First-principles data

Compound	Symmetry	Theory	Volume [Å³/atom]	experimental value
monoclinic Tl3ScSb2Se6	C2/m	r²SCAN+rVV10	27.4	-
monoclinic Rb2Sc2US6	C2/m	r²SCAN+rVV10	27.2	-
Sc6SbAs5	C2/m	r2SCAN meta-GGA	21.3	-
tetragonal La2CuIn8	P4/mmm	r2SCAN meta-GGA	25.4	-
Li2B6O9F2	Cc	r2SCAN meta-GGA	10.3	-
rhombohedral Ag3Al4	R-3m	r2SCAN meta-GGA	16.5	-
monoclinic Ir2Zn5	C2/c	r2SCAN meta-GGA	14.0	-
cubic Fr2LiSbAt6	Fm-3m	r²SCAN+rVV10	45.6	-
monoclinic Ag4Al5	Cm	r2SCAN meta-GGA	16.4	-
tetragonal Fe5Ga2Al	I4/mmm	r2SCAN meta-GGA	12.6	-
orthorhombic Ga4SnS7	Pmn2_1	r2SCAN meta-GGA	23.8	Ga4SnS7 (Pc): volume 22.91 Å³/atom (293 K, diffraction)
tetragonal Sr2PdAu3Sn4	P-4m2	r2SCAN meta-GGA	24.7	-